Compound & Symmetry & Case & Theory & Remark & Result & measured \\
\hline
ordered Hf₀.₁₂₅Zr₀.₁₂₅Ti₀.₇₅Si & Cmmm & - & DFT (LDA) & - & density of states within about 0.4 eV of the Fermi energy 0.569 states/eV per atom & - \\
SnCu₃ & P6₃/mmc & Al-for-Sn substitution (Al_Sn), sublattice concentration 1/6 & DFT-PBE & - & density of states within about 0.4 eV of the Fermi energy 0.279 states/eV per atom & - \\
ordered In₀.₅Al₀.₅P₀.₅Sb₀.₅ & P3m1 & - & DFT-PBE & - & density of states within about 0.4 eV of the Fermi energy 0.111 states/eV per atom & - \\
ordered W₀.₂₅Mo₀.₇₅ & Cmmm & Ta-for-Mo substitution (Ta_Mo) (next to 8 Mo), 16.7% Ta doping & r2SCAN+rVV10 & - & density of states within about 0.4 eV of the Fermi energy 0.468 states/eV per atom & - \\
Al₂Au₂Th & Cmme & - & DFT-PBEsol & - & density of states within about 0.4 eV of the Fermi energy 0.420 states/eV per atom & - \\
NbTi₄Zr₃N₈ & Pm & S-for-N substitution (S_N) (site 3 of 8), 12.5% S doping & vdW-DF-C09 & - & density of states within about 0.4 eV of the Fermi energy 0.368 states/eV per atom & - \\
ordered TiSi₀.₇₅Ge₀.₂₅ & Fmmm & neutral vacancy on the Si sublattice (V_Si) (next to 2 Ge, 2 Si and 8 Ti), 32 atoms per supercell & DFT-PBEsol & - & density of states within about 0.4 eV of the Fermi energy 0.690 states/eV per atom & - \\
ordered TiW₀.₅Mo₀.₅Si₂ & Pmm2 & - & DFT (r2SCAN) & - & density of states within about 0.4 eV of the Fermi energy 0.406 states/eV per atom & - \\
NbTiH₄ & R3̄m & neutral vacancy on the H sublattice (V_H) (4-fold site), 24 atoms per supercell & revPBE & - & density of states within about 0.4 eV of the Fermi energy 0.423 states/eV per atom & - \\
Ti & Cmmm & under +3% of biaxial strain in the (10-10) plane & DFT-PBE & - & density of states within about 0.4 eV of the Fermi energy 1.220 states/eV per atom & - \\
ordered Hf₀.₇₅Zr₀.₂₅N & Pm3̄m & - & DFT-PBEsol & - & density of states within about 0.4 eV of the Fermi energy 0.313 states/eV per atom & - \\
Cr₂FeS₄ & Fd3̄m & - & DFT-PBEsol & - & density of states within about 0.4 eV of the Fermi energy 0.520 states/eV per atom; spin polarization near the Fermi level 77.60 %; maximum local spin moment 2.663 μB & ordered moment 3.69 μB (for Fe, at 4 K, by neutron diffraction, on a powder) \\
Al₄Ru₃Ni & Im3̄m & - & DFT (r2SCAN) & doubtful & density of states within about 0.4 eV of the Fermi energy 0.483 states/eV per atom & - \\
Pd₃SrO₄ & Pm3̄n & - & DFT-PBEsol & - & density of states within about 0.4 eV of the Fermi energy 0.217 states/eV per atom & - \\
Bi₂Se & P3̄m1 & - & PW91 & doubtful & density of states within about 0.4 eV of the Fermi energy 0.438 states/eV per atom & - \\
Pt₃PdGe₂Si₂ & Pm & - & DFT-PBEsol & - & density of states within about 0.4 eV of the Fermi energy 0.263 states/eV per atom; mixing enthalpy with respect to Pm Pt₂GeSi and Pm Pd₂GeSi -2.888 meV atom⁻¹ & - \\
Ag₂Ni & Fmmm & - & r2SCAN+rVV10 & doubtful & density of states within about 0.4 eV of the Fermi energy 0.720 states/eV per atom & - \\
ordered TiSi₀.₅Ge₀.₅ & P2/m & Zn-for-Ge substitution (Zn_Ge), at a (001) biaxial strain of +1.5% (ordered structure's axes), site fraction 1/6 & DFT-PBEsol & - & density of states within about 0.4 eV of the Fermi energy 0.635 states/eV per atom & - \\
ordered Sn₀.₂Ge₀.₄Si₀.₄ & R3m & Ga-for-Ge substitution (Ga_Ge) (next to 4 Ge), 8.33% Ga doping & DFT-PBE & - & density of states within about 0.4 eV of the Fermi energy 0.101 states/eV per atom & - \\
TaWAl10 & P312 & neutral Al vacancy (site 1 of 5), 36-atom cell & DFT-PBEsol & doubtful & density of states within about 0.4 eV of the Fermi energy 0.385 states/eV per atom & - \\
Sn₄Si₄C₅Ge₃ & Pm & - & r2SCAN+D3(BJ) & - & density of states within about 0.4 eV of the Fermi energy 0.119 states/eV per atom & - \\
LuIn3 & Pm-3m & Sc substituting for Lu, 1 in 8 & DFT-PBE & doubtful & density of states within about 0.4 eV of the Fermi energy 0.366 states/eV per atom & - \\
MoNbSSe₃ & P3m1 & - & GFN1-xTB (tight binding) & doubtful: it relaxed to a cell whose proportions differ from the given one's by over 8% & density of states within about 0.4 eV of the Fermi energy 0.557 states/eV per atom & - \\
ordered W₀.₂₅Mo₀.₇₅N & P3̄m1 & - & DFT-PBEsol & - & density of states within about 0.4 eV of the Fermi energy 0.391 states/eV per atom & - \\
CuSrSb & P6₃/mmc & As-for-Sb substitution (As_Sb), sublattice concentration 1/8 & DFT (r2SCAN) & - & density of states within about 0.4 eV of the Fermi energy 0.180 states/eV per atom & - \\
Al₄NiCoRu₂ & R3̄m & neutral vacancy on the Ni sublattice (V_Ni), 32 atoms per supercell & AM05 & - & density of states within about 0.4 eV of the Fermi energy 0.338 states/eV per atom & - \\
MoNb₂TiSi₈ & C222 & neutral vacancy on the Nb sublattice (V_Nb), 24 atoms per supercell & DFT (r2SCAN) & - & density of states within about 0.4 eV of the Fermi energy 0.325 states/eV per atom & - \\
orthorhombic PtSi & Pnma & - & optB86b-vdW & - & density of states within about 0.4 eV of the Fermi energy 0.253 states/eV per atom & - \\
Pd₄Pt₂Si₃ & Amm2 & Sb-for-Si substitution (Sb_Si) (next to 5 Pd and 4 Pt), 8.33% Sb doping & DFT (r2SCAN) & - & density of states within about 0.4 eV of the Fermi energy 0.181 states/eV per atom & - \\
NbPS & C2/m & - & DFT-PBE & doubtful: the average over energy may be far from the value at the Fermi level itself, and can even change the other way & density of states within about 0.4 eV of the Fermi energy 0.515 states/eV per atom & - \\
ZrSeTe & P3̄m1 & N-for-Se substitution (N_Se), sublattice concentration 1/8 & DFT (LDA) & - & density of states within about 0.4 eV of the Fermi energy 0.272 states/eV per atom & - \\
Nb₃ZrC₂N₂ & P3m1 & neutral interstitial H (Hᵢ), 32 atoms per supercell & AM05 & - & density of states within about 0.4 eV of the Fermi energy 0.360 states/eV per atom & - \\